Compound	Space group	Case	Method	Remark	ω_max(Γ) [cm-1]	experiment
InGeGaTe₃	No. 107	-	r2SCAN	without LO-TO splitting	158	-
γ-TeO₂	-	under uniaxial strain of -3.6% in the [100] direction, other dimensions fixed	r2SCAN	without LO-TO splitting	814	TeO2 (P41212): highest zone-centre phonon 786 cm⁻¹ (at 85 K, by Raman scattering, on a single crystal)
In₄BiSb₃	No. 215	-	r2SCAN	without LO-TO splitting	168	-
Y₂In₂AlN₅	No. 166	-	PBEsol	without LO-TO splitting	622	-
chalcopyrite ZnGeSb2	I-42d	+1.5% biaxial strain in the (001) plane	PBEsol	without LO-TO splitting	219	-
Sr₂MnI₆	No. 162	-	rVV10	without LO-TO splitting	145	-
arsenopyrite (FeAsS)	-	at a pressure of 4.5 GPa	r2SCAN	without LO-TO splitting	474	-
Ta₂V₂GeSi	No. 99	-	r2SCAN	without LO-TO splitting	424	-
B2 RhAl	-	under uniaxial strain of +2% in the [110] direction, other dimensions fixed	PBEsol	without LO-TO splitting	290	-
Fe₅Co₃	No. 155	-	r2SCAN	without LO-TO splitting	350	-
Nb4InB2P	P-6m2	-	MACE-MPA-0 (machine-learned potential)	without LO-TO splitting	491	-
Bi2OS2	Ibam	+1.5% shear strain between [100] and [001]	r2SCAN+D3(BJ)	without LO-TO splitting	452	-